r²SCAN run on Al8Fe4Hf (space group I4/mmm), at a pressure of 7.5 GPa finished: net magnetic moment μ = 0.44 μ_B/atom
r²SCAN run on Ag3NbSeTe3 (space group R3m) finished: m_h* (harmonic average over directions) = 0.463 mₑ, G_H = 11.25 GPa, Young's modulus (Voigt–Reuss–Hill average) = 28.80 GPa, elastic constant C11 = 35.60 GPa, elastic constant C12 = 13.69 GPa
HSE06 run on S6Se2Sn3W (space group Pm) finished: theoretical electronic band gap = 0.00 eV
vdW-DF2 run on CaZnO2 (space group Pmmn), +2.4% biaxial strain in the (001) plane (remark: doubtful) finished: m_h* (harmonic average over directions) = 1.056 mₑ
PBEsol run on BaCaSe3Zn (space group P21/m) finished: volume = 26.5 Å³ per atom
rev-vdW-DF2 run on Li2GeBr4 (space group I4/mmm) finished: volume = 29.3 Å³ per atom
r²SCAN run on In6Se5 (space group C2/m) (remark: without LO-TO splitting) finished: maximum zone-center phonon frequency (no LO-TO splitting) = 141 cm-1
r²SCAN run on AgAl3NiPtZr3 (space group P-62c) finished: E_form = -0.71 eV atom⁻¹
HSE06 run on Sc4Te3S4 (space group C2/m) finished: theoretical electronic band gap = 1.60 eV
PBEsol+DMFT run on Fe3ScTi2 (space group P4/mmm) finished: largest screened d-shell local moment in the paramagnetic phase = 0.163 μB, largest instantaneous d-shell magnetic moment = 1.659 μB, quasiparticle mass enhancement = 1.315
HSE06 run on InLaS2 (space group R-3m), (0001)-plane biaxial strain: +3%, cell clamped out of plane finished: m_e* = 0.83 mₑ
LDA run on CuS2Sc (space group R-3m) finished: m_h* (harmonic average over directions) = 0.411 mₑ
SevenNet-0 (machine-learned potential) run on MgTiO3 (space group Cmcm) (remark: without LO-TO splitting) finished: maximum zone-center phonon frequency (no LO-TO splitting) = 666 cm-1; vs experiment: MgTiO3 (R-3): highest zone-centre phonon 714 cm⁻¹ (powder, 293 K, Raman spectroscopy)
LDA run on CdK2O4Ti (space group I-4) finished: theoretical direct band gap = 3.415 eV
PBEsol run on Mg2SSe (space group I-42d) finished: B_0 = 53 GPa
v2-sregTM run on WCo7 (space group Fm-3m), +2% biaxial strain in the (001) plane finished: D(E) averaged from about 0.2 eV below to about 0.2 eV above E_F = 0.820 states/eV per atom, spin polarization around the Fermi energy = -68.34 %, largest local spin magnetic moment μ_spin = 2.023 μB
HSE06+D3(BJ) run on HNbS2 (space group R3m) finished: theoretical direct band gap = 2.615 eV, m_h* (harmonic average over directions) = 1.055 mₑ
r2SCAN+D3(BJ)-ATM run on N4RuTi2Zr (space group P-6m2) finished: volume = 10.4 Å³ per atom
PBEsol run on Cd3MnTe4 (space group R3m), spins ferromagnetic finished: largest local spin magnetic moment μ_spin = 4.255 μB
MACE-MPA-0 (machine-learned potential) run on PdRuSr2Zn (space group Imm2) finished: lowest optical phonon frequency at Γ (imaginary shown as negative) = 77.32 cm-1
LAK run on Fe5MnNi2 (space group I4/mmm) (remark: doubtful: it includes the strain energy of another functional's geometry) finished: E_form = 0.14 eV atom⁻¹
optB86b-vdW run on Mg2NiPt9 (space group P4/mmm) finished: D(E) averaged from about 0.4 eV below to about 0.4 eV above E_F = 1.006 states/eV per atom
PBEsol run on Au3Ta2 (space group I4/mmm) finished: D(E) averaged from about 0.2 eV below to about 0.2 eV above E_F = 0.583 states/eV per atom
PBEsol run on Ag7V5 (space group C2/m) finished: net magnetic moment μ = 0.17 μ_B/atom